First-principles data

* RaGa2H6 [R3m]: PET-MAD-S 1.6 (machine-learned potential) lowest zone-center optical phonon frequency (negative if imaginary) 54.91 cm-1
* tetragonal perovskite strontium hafnate, +4.5% biaxial strain in the (100) plane, other dimensions held: r²SCAN calculated direct band gap 4.250 eV; vs observed: SrHfO3 (Pnma): band gap = 6.1 eV (film, spectroscopic ellipsometry)
* AgBaSn [P-6m2]: PBEsol elastic tensor component C13 31.59 GPa, elastic tensor component C33 29.24 GPa, elastic tensor component C44 24.50 GPa, free-carrier plasma energy averaged over all directions 3.570 eV, in-plane Drude plasma frequency 2.778 eV, Drude plasma energy ħω_p along the c axis 4.774 eV
* ordered Mg0.8Zn0.2O [Immm], at 6 GPa: r²SCAN atomic volume 9.0 Å^3/atom
* PdPt2Se8Sn [P-1]: HSE06+D3(BJ) E_form -0.42 eV/atom
* MnRb2S4Sn [I-42m]: PBEsol E_form -0.82 eV/atom
* Mg3Y2Hf [P4/mmm]: optB88-vdW mean density of states in a window of roughly ±0.2 eV centred on EF 1.062 states/eV per atom
* Cl6NS2Sb [Immm], at 2 GPa: HSE06+D3 atomic volume 23.8 Å^3/atom; vs observed: Cl6NS2Sb (Immm) at ambient pressure: volume = 26.22 Å³/atom (diffraction)
* Ag2CuZr [I-4m2]: LDA mean density of states in a window of roughly ±0.2 eV centred on EF 0.786 states/eV per atom, Fermi-surface average of vF 4.008 10⁵ m/s
* Br2I4InK2Sc [P-1]: PBEsol E_form -1.45 eV/atom
* GeSbTe3 [P2_1/m], at 1 GPa: r2SCAN+rVV10 longest Te bond length in the first coordination shell 3.101 Å, relative volume change -2.666 %
* ScSi2 (scandium disilicide) [Cmcm], on the lattice of ScGe2: PET-OMAD-S (machine-learned potential) (remark: without LO-TO splitting) top zone-centre optical mode 376 cm-1
* I6MgPb2 [C2/m], -1.5% uniaxial strain along [010]: rVV10 lowest zone-center optical phonon frequency (negative if imaginary) 13.50 cm-1
* CuPd2Pt [Cmmm]: HISS mean density of states in a window of roughly ±0.2 eV centred on EF 0.614 states/eV per atom, Fermi-surface average of vF 5.485 10⁵ m/s
* cubic BaNbO3, at 5 GPa: WC mean density of states in a window of roughly ±0.2 eV centred on EF 0.233 states/eV per atom
* Hf3MoN4 [Pmm2]: r²SCAN mass per unit volume 12.77 g/cm³, nearest-neighbor distance averaged over all atoms 2.227 Å, length of lattice vector a 3.060 Å, unit-cell edge length b 5.530 Å, c-axis length 5.284 Å, average nearest-neighbor distance at the 6-coordinate Mo site 2.214 Å
* ordered In0.5Al0.25Ga0.25Se [P1], -1.6% biaxial strain in the (001) plane: sX-LDA calculated electronic band gap 0.28 eV
* Cd2O6SbY [R3], +2.25% shear strain between [0001] and [11-20]: MACE-MPA-0 (machine-learned potential) lowest zone-center optical phonon frequency (negative if imaginary) 80.15 cm-1
* AgBi2CuIn2 [F222]: r2SCAN+SOC atomic volume 23.9 Å^3/atom
* CHf3N3Nb [Amm2]: vdW-DF3-opt1 mean density of states in a window of roughly ±0.2 eV centred on EF 0.316 states/eV per atom
* Ga5ScZn [P4/mmm]: SevenNet-0 (machine-learned potential) (remark: without LO-TO splitting) top zone-centre optical mode 188 cm-1
* Cu6TeSe6 [R-3m]: SevenNet-l3i5 (machine-learned potential) atomic volume 21.6 Å^3/atom
* BiInSe2 [R-3m]: r²SCAN E_form -0.43 eV/atom
* CMoSiW [Pmm2]: PET-MAD-S 1.6 (machine-learned potential) lowest zone-center optical phonon frequency (negative if imaginary) 121.3 cm-1